Calculated properties

Formula & Space group & Case & Functional & Remark & Result & measured \\
\hline
Sb2Ga2Al3As7 & R3m & - & SCAN+rVV10 & - & electronic DOS in a window of about ±0.4 eV centered on the Fermi energy 0.317 states/eV per atom & - \\
HfMoGe & Pnma & +1% biaxial strain in the (010) plane, other dimensions held & hybrid DFT (HSE06) & - & electronic DOS in a window of about ±0.4 eV centered on the Fermi energy 0.339 states/eV per atom; total energy per atom referenced to zero strain 4.597 meV atom⁻¹; mean biaxial stress (tension positive) 4.227 GPa & - \\
ordered Hf$_{0.25}$Zr$_{0.75}$Se$_{1.5}$Te$_{0.5}$ & P3m1 & - & r²SCAN+D3(BJ) & - & electronic DOS in a window of about ±0.4 eV centered on the Fermi energy 0.184 states/eV per atom & - \\
V$_3$Te$_4$ & P6$_3$/m & - & DFT (PBEsol) & - & electronic DOS in a window of about ±0.4 eV centered on the Fermi energy 0.709 states/eV per atom; arithmetic mean of the Voigt and Reuss shear moduli 39.37 GPa; polycrystalline Young's modulus (Hill) 98.12 GPa; C$_{11}$ 97.65 GPa; C$_{12}$ 39.05 GPa; C$_{13}$ 48.75 GPa & - \\
Sr2Ag6Al3Ga & P-6m2 & - & DFT (LDA) & doubtful & electronic DOS in a window of about ±0.4 eV centered on the Fermi energy 0.438 states/eV per atom & - \\
V4Ir6AlIn & I4/mmm & - & hybrid DFT (HSE06) & - & electronic DOS in a window of about ±0.4 eV centered on the Fermi energy 0.632 states/eV per atom & - \\
MgRhN & P4/mmm & - & r²SCAN+D3(BJ)-ATM & - & electronic DOS in a window of about ±0.4 eV centered on the Fermi energy 0.533 states/eV per atom & - \\
W$_2$TiMoSe$_8$ & Pmm2 & - & HSE03 & - & electronic DOS in a window of about ±0.4 eV centered on the Fermi energy 0.231 states/eV per atom & - \\
MoNb$_2$AlC$_2$ & P3m1 & - & DFT (PBEsol) & - & electronic DOS in a window of about ±0.4 eV centered on the Fermi energy 0.443 states/eV per atom; arithmetic mean of the Voigt and Reuss shear moduli 140.5 GPa; polycrystalline Young's modulus (Hill) 348.0 GPa; C$_{11}$ 407.2 GPa; C$_{12}$ 137.0 GPa; C$_{13}$ 135.2 GPa & - \\
CaAl$_2$PtPb & Fmm2 & - & DFT (r2SCAN) & - & electronic DOS in a window of about ±0.4 eV centered on the Fermi energy 0.316 states/eV per atom; ω$_{max}$(Γ) of the simulation cell 362.4 1/cm & - \\
NbCo$_2$B$_2$ & Fmmm & - & DFT (PBEsol) & - & electronic DOS in a window of about ±0.4 eV centered on the Fermi energy 0.637 states/eV per atom & - \\
TiCrRu4Ir2 & Cmmm & - & PBEsol+SOC & - & electronic DOS in a window of about ±0.4 eV centered on the Fermi energy 0.999 states/eV per atom & - \\
Ta2Ni4Al3Ge3 & I4/mmm & - & DFT (PBEsol) & - & electronic DOS in a window of about ±0.4 eV centered on the Fermi energy 0.338 states/eV per atom; ω$_{max}$(Γ) of the simulation cell 324.3 1/cm; ΔE$_{mix}$ vs. P4/mmm TaNi$_2$Al$_3$ and P4/mmm TaNi$_2$Ge$_3$ -25.61 meV atom⁻¹ & - \\
Y$_2$PS & C2/m & - & DFT (LDA) & - & electronic DOS in a window of about ±0.4 eV centered on the Fermi energy 0.338 states/eV per atom & - \\
NbVSe$_5$ & Pnma & - & DFT (r2SCAN) & - & electronic DOS in a window of about ±0.4 eV centered on the Fermi energy 0.390 states/eV per atom & - \\
Ti8Fe2ZnCd & I4/mmm & +1.5% uniaxial strain along [001] & r²SCAN+rVV10 & - & electronic DOS in a window of about ±0.4 eV centered on the Fermi energy 0.705 states/eV per atom; total energy per atom referenced to zero strain 1.200 meV atom⁻¹; uniaxial stress σ (positive in tension) 1.514 GPa & - \\
MoS$_3$ & Imma & - & HSEsol & - & electronic DOS in a window of about ±0.4 eV centered on the Fermi energy 0.489 states/eV per atom; ω$_{max}$(Γ) of the simulation cell 482.6 1/cm & - \\
Gd$_3$ZrO & P-4m2 & - & HSE12s & - & electronic DOS in a window of about ±0.4 eV centered on the Fermi energy 0.644 states/eV per atom; maximum site-projected spin moment 7.165 Bohr magnetons & - \\
Fe$_2$Pd$_3$Zn & P4/mmm & - & AM05 & - & electronic DOS in a window of about ±0.4 eV centered on the Fermi energy 0.661 states/eV per atom; DOS spin polarization near E$_F$ -58.95 %; maximum site-projected spin moment 3.055 Bohr magnetons & - \\
SrSi$_2$ & P-3m1 & - & vdW-DF-C09 & - & electronic DOS in a window of about ±0.4 eV centered on the Fermi energy 0.229 states/eV per atom & - \\
TaWV$_2$S$_8$ & Pmm2 & under biaxial strain of +1.6% in the (010) plane & TM & - & electronic DOS in a window of about ±0.4 eV centered on the Fermi energy 0.416 states/eV per atom; DOS spin polarization near E$_F$ -15.26 %; maximum site-projected spin moment 1.140 Bohr magnetons & - \\
Cd2Sn4Se5Te & P3m1 & - & DFT (PBEsol) & - & electronic DOS in a window of about ±0.4 eV centered on the Fermi energy 0.138 states/eV per atom & - \\
ordered ZrS$_{0.5}$Se$_{0.5}$Te & P3m1 & - & LDA+SOC & - & electronic DOS in a window of about ±0.4 eV centered on the Fermi energy 0.352 states/eV per atom & - \\
TiWMo2Si8 & P4/mmm & - & HISS & - & electronic DOS in a window of about ±0.4 eV centered on the Fermi energy 0.154 states/eV per atom & - \\
Mg6IrRh2Cu3 & C2/m & at 6 GPa & LDA (VWN) & - & electronic DOS in a window of about ±0.4 eV centered on the Fermi energy 0.325 states/eV per atom & - \\
cubic MnV$_2$O$_4$ & - & - & DFT (PBEsol) & not the ground state & electronic DOS in a window of about ±0.4 eV centered on the Fermi energy 0.807 states/eV per atom; DOS spin polarization near E$_F$ 66.33 %; maximum site-projected spin moment 3.939 Bohr magnetons & ordered moment = 4.2 μB (for Mn, roughly, at 5 K, by neutron diffraction, on a powder) \\
Nb4VCrC2N4 & Cm & - & r²SCAN+SOC & - & electronic DOS in a window of about ±0.4 eV centered on the Fermi energy 0.371 states/eV per atom & - \\
ordered Ta$_{0.5}$Nb$_{0.5}$N & P31m & - & vdW-DF-cx & doubtful & electronic DOS in a window of about ±0.4 eV centered on the Fermi energy 0.124 states/eV per atom & - \\
Sn4Se3S3 & P2/m & - & optPBE-vdW & - & electronic DOS in a window of about ±0.4 eV centered on the Fermi energy 0.473 states/eV per atom; ΔE$_{mix}$ vs. R-3m Sn$_2$Se$_3$ and R-3m Sn$_2$S$_3$ 6.739 meV atom⁻¹ & - \\
rock-salt CuO & - & - & rVV10 & - & electronic DOS in a window of about ±0.4 eV centered on the Fermi energy 0.778 states/eV per atom; ω$_{max}$(Γ) of the simulation cell 406.2 1/cm & - \\
LaSnSiSb & Pmmm & - & BLYP & doubtful & electronic DOS in a window of about ±0.4 eV centered on the Fermi energy 0.603 states/eV per atom & - \\
La6Zn4AlSi & I4/mmm & - & r²SCAN+SOC & - & electronic DOS in a window of about ±0.4 eV centered on the Fermi energy 0.794 states/eV per atom & - \\